Calculated properties

Y2Ni4AuGe3 in P-4m2 by r2SCAN -> ε′(633 nm) -3.3, imaginary part of the dielectric function at 633 nm 18
C6H17NO2P2 in P-1 by r²SCAN+rVV10 -> electron effective mass for density of states calculations 1.2 m₀, effective density of states in the conduction band at 300 K 3.3e+19 cm^-3, energy separation between the two lowest conduction bands 0.18 eV, effective mass (holes) 37 m₀, density-of-states mass md* for holes 19 m₀, effective valence band density of states (300 K) 2e+21 cm^-3
Mg2CdCl6 in C2/m by HSE06 -> calculated smallest valence-to-conduction band separation at the same k-point 5.76 eV, calculated band gap including spin-orbit coupling 5.64 eV
La4YSe5 in I4/mmm by r²SCAN+rVV10 -> V/N 27 Å^3/atom
VOBr in Pmmn by HSE06 -> magnitude of the largest V magnetic moment within atomic spheres 1.53 μ_B
Tb2O3 in P-3m1 by r2SCAN (remark: 4f levels left out) -> band gap pressure coefficient 12.1 meV/GPa, calculated band gap volume deformation potential -1.81 eV, bulk modulus −V(∂P/∂V) 149 GPa [experimental value: Tb2O3 (C-type cubic bixbyite, Ia-3): bulk modulus = 148 GPa (powder, 300 K, high-pressure XRD)]
ordered La3AsSe0.5S1.5 in C2/m by r²SCAN+rVV10 -> ⟨V_Bader⟩(La) 22.9 Å^3, ⟨V_Bader⟩(As) 33.9 Å^3, ⟨V_Bader⟩(Se) 32.6 Å^3, ⟨V_Bader⟩(S) 29.1 Å^3
BaAl2(CO3)2(OH)4·3H2O in P-1 by r²SCAN+rVV10 -> elastic stiffness constant C24 -5.4 GPa, elastic stiffness constant C25 1.6 GPa, elastic stiffness constant C26 3.7 GPa, elastic stiffness constant C34 1.8 GPa, elastic stiffness constant C35 -0.7 GPa, elastic stiffness constant C36 -7.6 GPa
LaOsO5 in C2/c by r²SCAN shifted to the HSE06 gap -> long-wavelength refractive index 2.52, high-frequency dielectric constant ε∞ 6.33, n(589 nm) 3.74, birefringence in the long-wavelength limit 0.062, 589 nm birefringence 1.453, photon energy at which the direct absorption coefficient reaches 1 μm⁻¹ 1.95 eV
Sc7HfZr4 in P2/m by r2SCAN -> principal component of the electric field gradient at the hafnium site -6.87 ×10²¹ V/m², EFG asymmetry (Hf) 0.90, magnitude of e²qQ/h at the Hf site 560 MHz, highest NQR transition frequency for Hf 110 MHz
CrNi7As2Te2 in I4/mmm by r2SCAN -> net spin moment 0.2 μ_B/atom
Ca8Ga2Si in C2/m by r2SCAN -> site-projected magnetic moment of Ga -0.04 μ_B, site-projected magnetic moment of Si -0.07 μ_B